DFT results

formula & space group & system & method & remark & result & observed \\
\hline
Ta2Pd3 intermetallic & I4/mmm & vanadium replacing Ta, 1/10 substitution & DFT (PBEsol) & - & substitution energy 0.23 eV & - \\
SnGe4Si & P1 & As substituting for Sn (next to 2 Ge and 2 Si), 1 in 4 & r²SCAN+rVV10+SOC & - & density of states within about 0.4 eV of the Fermi level 0.158 states/eV per atom & - \\
CdPb2S2Se & I4/mmm & Bi replacing Pb (Bi_Pb), 1/10 substitution & DFT (PBEsol) & - & density of states within about 0.4 eV of the Fermi level 0.160 states/eV per atom & - \\
Ti2TaC2Si & P-3m1 & neutral B interstitial (B_i), 48 atoms per supercell, pure elements as reference & r2SCAN meta-GGA & doubtful & defect formation energy 0.92 eV & - \\
LaAgInGa intermetallic & F-43m & (110) surface plane, thickness t = 5.0 Å & r2SCAN meta-GGA & - & surface energy 0.76 J/m2 & - \\
Ag2CdI4 & I-42m & (101) surface, 17.0 Å film & HSE06 hybrid DFT & - & surface energy 0.07 J/m2 & - \\
HfZrPd12In2 intermetallic & I4/mmm & - & PET-OMat-S (machine-learned potential) & - & bulk modulus 153 GPa & - \\
ScVAu4 intermetallic & P4/mmm & (101) surface plane, thickness t = 12.8 Å & r2SCAN meta-GGA & - & work function 4.71 eV & - \\
NbPd9Ag2 intermetallic & P4/mmm & In replacing Pd (In_Pd) (site 1 of 4), 1/18 substitution & r2SCAN meta-GGA & - & lattice constant a 4.014 Å; lattice constant c 11.68 Å; mean distance from the doped site to its 12 nearest neighbours 2.782 Å; change in volume per atom 1.705 % & - \\
Sc3NiZn2 intermetallic & P4/mmm & - & HSE06 hybrid DFT & - & density of states within about 0.2 eV of the Fermi level 0.534 states/eV per atom & - \\
CuZnAs & P-3m1 & (0001) surface, 21.6 Å film & r2SCAN meta-GGA & - & surface energy 0.56 J/m2 & - \\
In2SrGe2O8 & P-3 & - & DFT (PBEsol) & - & elastic constant C44 13.78 GPa; highest zone-centre vibration of the computed cell 966.0 cm⁻¹; Poisson's ratio (Hill average) 0.395; longitudinal speed of sound in a polycrystal 4.798 km/s; transverse speed of sound in a polycrystal 2.002 km/s; elastic Debye temperature 262.6 K & - \\
CdHg3STe3 & Amm2 & Cl substituting for S, 1 in 4 & PET-OMat-S (machine-learned potential) & - & substitution energy -0.91 eV & - \\
Ge2Mg2Se3Te & Cm & - & PET-MAD-S 1.6 (machine-learned potential) & - & shear modulus (Hill average) 26.48 GPa; Young's modulus (Hill average) 65.61 GPa; highest zone-centre vibration of the computed cell 254.9 cm⁻¹; Poisson's ratio (Hill average) 0.239; longitudinal speed of sound in a polycrystal 3.968 km/s; transverse speed of sound in a polycrystal 2.325 km/s & - \\
KNa2Sb & Fm-3m & (110) surface, 5.4 Å film & r2SCAN meta-GGA & - & ionization energy 2.66 eV & - \\
MoRh4Pt4 intermetallic & I4/mmm & (100) surface plane, thickness t = 4.1 Å & r²SCAN+SOC & doubtful: it includes the strain energy of another functional's geometry & surface energy 2.43 J/m2 & - \\
strontium cobalt silicide (SrCoSi) & P4/nmm & (100) surface plane, thickness t = 9.7 Å & r²SCAN+rVV10 & - & surface energy 1.34 J/m2 & - \\
niobium ruthenium germanide (NbRu3Ge2) & P4/mmm & (101) surface plane, thickness t = 11.4 Å & HSE06 hybrid DFT & doubtful: it includes the strain energy of another functional's geometry & surface energy 2.04 J/m2 & - \\
Mg4SiGeSe8 & F-43m & - & PBEsol+D3 & doubtful: it includes the strain energy of another functional's geometry & energy of formation -0.81 eV/atom & - \\
rubidium titanium selenide (RbTiSe2) & - & (001) film, thickness ≈ 8 Å, indices referred to the ordered cell & HISS & - & largest spin moment on one atom 0.860 μB & - \\
sodium aluminum tetrafluoride (NaAlF4) & Cmcm & - & r2SCAN meta-GGA & - & lattice constant a 3.615 Å; lattice constant b 14.88 Å; lattice constant c 5.238 Å; density 2.970 g/cm³; mean distance to the nearest neighbour 1.877 Å; shortest distance between two atoms 1.777 Å & a = 3.612, b = 14.952, c = 5.269 Å (293 K, diffraction, on the paper's own axes) \\
Ag4CuAl3 & P2/m & - & MACE-MPA-0 (machine-learned potential) & - & energy of formation -0.03 eV/atom & - \\
CrMoRu6 intermetallic & P-6m2 & - & r2SCAN meta-GGA & - & bulk modulus 318 GPa & - \\
B3P2As & Pmm2 & neutral As on the B site (As_B) (site 3 of 4), 24 atoms per supercell, pure elements as reference & r2SCAN meta-GGA & doubtful & defect formation energy 4.37 eV & - \\